Simulation summary

Within DFT-PBEsol, BaAlSiH in P3m1 (-0.8% uniaxial strain along [0001]) is found to have a G_VRH of 41.94 GPa, a VRH Young's modulus of 100.0 GPa, an elastic stiffness constant C11 of 137.5 GPa, an elastic stiffness constant C12 of 33.21 GPa and an elastic stiffness constant C13 of 28.75 GPa.
NaLi3S2 in Pn-3m was studied in PET-OMAD-S (machine-learned potential), where its G_VRH equals 15.32 GPa, its VRH Young's modulus equals 40.30 GPa, its maximum zone-centre vibrational frequency of the computational cell equals 409.4 cm-1, its ΔE_mix vs. Fm-3m Li2S and Fm-3m Na2S equals 70.90 meV atom⁻¹, its Poisson's ratio (Voigt–Reuss–Hill average) equals 0.316 and its v_L (polycrystal) equals 5.774 km/s.
Within DFT-PBE, rock-salt BaTe in Fm-3m is found to have a G_VRH of 16.57 GPa, a VRH Young's modulus of 41.69 GPa, an elastic stiffness constant C11 of 67.14 GPa, an elastic stiffness constant C12 of 9.50 GPa and an elastic stiffness constant C44 of 11.24 GPa.
Within PET-OMAD-S (machine-learned potential), defect chalcopyrite Al2HgSe4 in I-4 is found to have a G_VRH of 19.54 GPa, a VRH Young's modulus of 49.54 GPa, an elastic stiffness constant C11 of 51.57 GPa, an elastic stiffness constant C12 of 22.99 GPa, an elastic stiffness constant C13 of 29.74 GPa and an elastic stiffness constant C33 of 52.90 GPa.
B2NP in Amm2 (-1.5% uniaxial strain along [100]) was studied in PBE+D3(BJ), where its G_VRH equals 79.93 GPa, its VRH Young's modulus equals 207.2 GPa, its strain energy equals 3.450 meV atom⁻¹, its tension-positive uniaxial stress equals -7.054 GPa and its Poisson's ratio (Voigt–Reuss–Hill average) equals 0.296.
Within DFT-PBEsol, In3ScN4 in Pm-3m is found to have a G_VRH of 108.7 GPa, a VRH Young's modulus of 272.7 GPa, a maximum zone-centre vibrational frequency of the computational cell of 489.8 cm-1, a ΔE_mix vs. Fm-3m ScN and Fm-3m InN of 57.95 meV atom⁻¹, a Poisson's ratio (Voigt–Reuss–Hill average) of 0.255 and a v_L (polycrystal) of 6.621 km/s.
Within PET-OMAD-S (machine-learned potential), PtS in P4_2/mmc (at 5 GPa) is found to have a G_VRH of 22.96 GPa, a VRH Young's modulus of 65.57 GPa, an elastic stiffness constant C11 of 192.0 GPa, an elastic stiffness constant C12 of 78.21 GPa, an elastic stiffness constant C13 of 165.4 GPa and an elastic stiffness constant C33 of 361.4 GPa.
Within PBE+D3(BJ), AlGaO3 in R3m (-0.5% biaxial strain in the (0001) plane) is found to have a G_VRH of 47.80 GPa, a VRH Young's modulus of 124.8 GPa, an elastic stiffness constant C11 of 290.2 GPa, an elastic stiffness constant C12 of 158.6 GPa and an elastic stiffness constant C13 of 71.04 GPa.
Within DFT-PBEsol, LaKS2 in R-3m is found to have a G_VRH of 23.89 GPa, a VRH Young's modulus of 59.89 GPa, an elastic stiffness constant C11 of 84.67 GPa, an elastic stiffness constant C12 of 26.12 GPa and an elastic stiffness constant C13 of 23.42 GPa.
B20 CoSi was studied in DFT-PBEsol, where its G_VRH equals 128.0 GPa, its VRH Young's modulus equals 326.4 GPa, its elastic stiffness constant C11 equals 407.2 GPa, its elastic stiffness constant C12 equals 158.6 GPa, its elastic stiffness constant C44 equals 130.6 GPa and its Poisson's ratio (Voigt–Reuss–Hill average) equals 0.275. Measurements on it find a C11 of 345.3 GPa (single crystal, 300 K), a C12 of 133.2 GPa (single crystal, 6.5 K, sound velocities) and a C44 of 115.9 GPa (single crystal, 300 K).
Within DFT (LDA), rock-salt LiCl in Fm-3m is found to have a G_VRH of 27.61 GPa, a VRH Young's modulus of 67.65 GPa, an elastic stiffness constant C11 of 76.77 GPa, an elastic stiffness constant C12 of 23.17 GPa and an elastic stiffness constant C44 of 28.16 GPa. In the lab, it shows a shear modulus of 20.04 GPa (rock salt, 300 K, Hill average of measured single-crystal constants, ultrasonic pulse), a Young's modulus of 47.97 GPa (NaCl structure, polycrystal, 298 K, Voigt-Reuss-Hill average of single-crystal constants, from single-crystal elastic constants), a C11 of 49.27 GPa (single crystal, 295 K), a C12 of 22.8 GPa (single crystal, 300 K) and a C44 of 24.95 GPa (single crystal, 300 K).
PdAuSnSb in P3m1 was studied in PET-MAD-S 1.6 (machine-learned potential), where its G_VRH equals 16.11 GPa, its VRH Young's modulus equals 45.13 GPa, its elastic stiffness constant C11 equals 87.18 GPa, its elastic stiffness constant C12 equals 65.70 GPa, its elastic stiffness constant C13 equals 61.63 GPa and its elastic stiffness constant C33 equals 142.7 GPa.
GeSi3 in Fmm2 (+1% uniaxial strain along [100]) was studied in DFT-PBEsol, where its G_VRH equals 41.11 GPa, its VRH Young's modulus equals 104.8 GPa, its strain energy equals 1.040 meV atom⁻¹, its tension-positive uniaxial stress equals 1.479 GPa, its Poisson's ratio (Voigt–Reuss–Hill average) equals 0.274 and its v_L (polycrystal) equals 6.666 km/s.
Within DFT (LDA), CsCl-type PdCa is found to have a G_VRH of 20.69 GPa, a VRH Young's modulus of 56.60 GPa, an elastic stiffness constant C11 of 85.26 GPa, an elastic stiffness constant C12 of 64.45 GPa, an elastic stiffness constant C44 of 32.69 GPa and a Poisson's ratio (Voigt–Reuss–Hill average) of 0.368.
c-BP (+2.4% uniaxial strain along [111]) was studied in DFT-PBEsol, where its G_VRH equals 158.7 GPa, its VRH Young's modulus equals 355.9 GPa, its strain energy equals 8.164 meV atom⁻¹, its tension-positive uniaxial stress equals 9.348 GPa and its Poisson's ratio (Voigt–Reuss–Hill average) equals 0.122. Measurements on unstrained BP (F-43m) find a shear modulus of 157 GPa (polycrystal, derived from nanoindentation modulus and X-ray bulk modulus), a Young's modulus of 324 GPa and a Poisson's ratio of 0.19.
AgCuAl in F-43m was studied in PET-OMat-S (machine-learned potential), where its G_VRH equals 5.70 GPa, its VRH Young's modulus equals 16.74 GPa, its elastic stiffness constant C11 equals 94.02 GPa, its elastic stiffness constant C12 equals 82.03 GPa, its elastic stiffness constant C44 equals 5.52 GPa and its Poisson's ratio (Voigt–Reuss–Hill average) equals 0.468.
Within DFT-PBEsol, LaAg in Pm-3m (remark: doubtful) is found to have a G_VRH of 11.96 GPa, a VRH Young's modulus of 33.56 GPa and a Poisson's ratio (Voigt–Reuss–Hill average) of 0.403.
InAlAg2Te4 in I-4 was studied in PET-OMAD-S (machine-learned potential), where its G_VRH equals 16.02 GPa, its VRH Young's modulus equals 42.88 GPa, its maximum zone-centre vibrational frequency of the computational cell equals 295.6 cm-1, its ΔE_mix vs. I-42d AgInTe2 and I-42d AgAlTe2 equals 0.068 meV atom⁻¹, its Poisson's ratio (Voigt–Reuss–Hill average) equals 0.338 and its v_L (polycrystal) equals 3.389 km/s.
CoVSi in F-43m was studied in PET-OMAD-S (machine-learned potential), where its G_VRH equals 102.3 GPa, its VRH Young's modulus equals 261.4 GPa, its elastic stiffness constant C11 equals 330.1 GPa, its elastic stiffness constant C12 equals 128.5 GPa, its elastic stiffness constant C44 equals 103.4 GPa and its Poisson's ratio (Voigt–Reuss–Hill average) equals 0.277.
Within MACE-MPA-0 (machine-learned potential), Mo2TaTi in P4mm is found to have a G_VRH of 65.62 GPa, a VRH Young's modulus of 178.2 GPa, an elastic stiffness constant C11 of 376.1 GPa, an elastic stiffness constant C12 of 137.9 GPa, an elastic stiffness constant C13 of 142.4 GPa and an elastic stiffness constant C33 of 291.4 GPa.
Within PET-OMAD-S (machine-learned potential), calcite LuBO3 in R-3c is found to have a G_VRH of 31.04 GPa, a VRH Young's modulus of 85.12 GPa, an elastic stiffness constant C11 of 183.9 GPa, an elastic stiffness constant C12 of 90.86 GPa, an elastic stiffness constant C13 of 88.22 GPa and an elastic stiffness constant C33 of 119.0 GPa.
Within DFT-PBEsol, YScInN3 in P3m1 is found to have a G_VRH of 106.0 GPa, a VRH Young's modulus of 267.1 GPa, an elastic stiffness constant C11 of 355.3 GPa, an elastic stiffness constant C12 of 112.7 GPa and an elastic stiffness constant C13 of 97.69 GPa.
Within PET-OMat-S (machine-learned potential), NiPtSi4 in R-3m is found to have a G_VRH of 19.69 GPa, a VRH Young's modulus of 56.37 GPa, an elastic stiffness constant C11 of 161.9 GPa, an elastic stiffness constant C12 of 110.7 GPa, an elastic stiffness constant C13 of 131.2 GPa and an elastic stiffness constant C33 of 164.9 GPa.
Mg4TeSe3 in Cm was studied in DFT-PBEsol, where its G_VRH equals 13.43 GPa, its VRH Young's modulus equals 36.57 GPa, its maximum zone-centre vibrational frequency of the computational cell equals 303.5 cm-1, its ΔE_mix vs. P63mc MgTe and P63mc MgSe equals 15.89 meV atom⁻¹, its Poisson's ratio (Voigt–Reuss–Hill average) equals 0.362 and its v_L (polycrystal) equals 4.245 km/s.
Pb2TeSe in P4/mmm was studied in DFT-PBEsol, where its G_VRH equals 28.04 GPa, its VRH Young's modulus equals 70.78 GPa, its maximum zone-centre vibrational frequency of the computational cell equals 101.8 cm-1, its Poisson's ratio (Voigt–Reuss–Hill average) equals 0.262, its v_L (polycrystal) equals 3.227 km/s and its polycrystalline transverse sound velocity equals 1.832 km/s.
MoTiN2 in Imm2 was studied in PET-MAD-S 1.6 (machine-learned potential), where its G_VRH equals 205.0 GPa, its VRH Young's modulus equals 485.1 GPa, its Poisson's ratio (Voigt–Reuss–Hill average) equals 0.183, its v_L (polycrystal) equals 8.524 km/s, its polycrystalline transverse sound velocity equals 5.310 km/s and its Θ_D (elastic) equals 813.8 K.
Within PET-OMAD-S (machine-learned potential), NbSb2 in C2/m is found to have a G_VRH of 65.39 GPa, a VRH Young's modulus of 161.2 GPa, a Poisson's ratio (Voigt–Reuss–Hill average) of 0.232, a v_L (polycrystal) of 4.727 km/s, a polycrystalline transverse sound velocity of 2.791 km/s and a Θ_D (elastic) of 327.6 K.
AgYO2 in P6_3/mmc was studied in PET-OMAD-S (machine-learned potential), where its G_VRH equals 45.00 GPa, its VRH Young's modulus equals 119.3 GPa, its elastic stiffness constant C11 equals 179.5 GPa, its elastic stiffness constant C12 equals 56.59 GPa, its elastic stiffness constant C13 equals 78.19 GPa and its elastic stiffness constant C33 equals 263.8 GPa.
Sr3PbSe4 in Pm-3m was studied in PET-OMAD-S (machine-learned potential), where its G_VRH equals 25.28 GPa, its VRH Young's modulus equals 63.60 GPa, its maximum zone-centre vibrational frequency of the computational cell equals 147.4 cm-1, its ΔE_mix vs. Fm-3m SrSe and Fm-3m PbSe equals -6.246 meV atom⁻¹, its Poisson's ratio (Voigt–Reuss–Hill average) equals 0.258 and its v_L (polycrystal) equals 3.740 km/s.
Within DFT-PBEsol, scheelite-type MoBaO4 (at 12 GPa) is found to have a G_VRH of 21.96 GPa, a VRH Young's modulus of 61.81 GPa, an elastic stiffness constant C11 of 152.2 GPa, an elastic stiffness constant C12 of 132.0 GPa and an elastic stiffness constant C13 of 87.23 GPa.
Fe2BaP2 in I4/mmm was studied in PET-OMAD-S (machine-learned potential), where its G_VRH equals 53.99 GPa, its VRH Young's modulus equals 131.7 GPa, its elastic stiffness constant C11 equals 183.4 GPa, its elastic stiffness constant C12 equals 61.09 GPa, its elastic stiffness constant C13 equals 44.95 GPa and its elastic stiffness constant C33 equals 87.63 GPa.
Within PET-OMAD-S (machine-learned potential), SnKSb in P6_3mc is found to have a G_VRH of 12.64 GPa, a VRH Young's modulus of 31.84 GPa, an elastic stiffness constant C11 of 40.21 GPa, an elastic stiffness constant C12 of 15.26 GPa, an elastic stiffness constant C13 of 13.93 GPa and an elastic stiffness constant C33 of 32.86 GPa.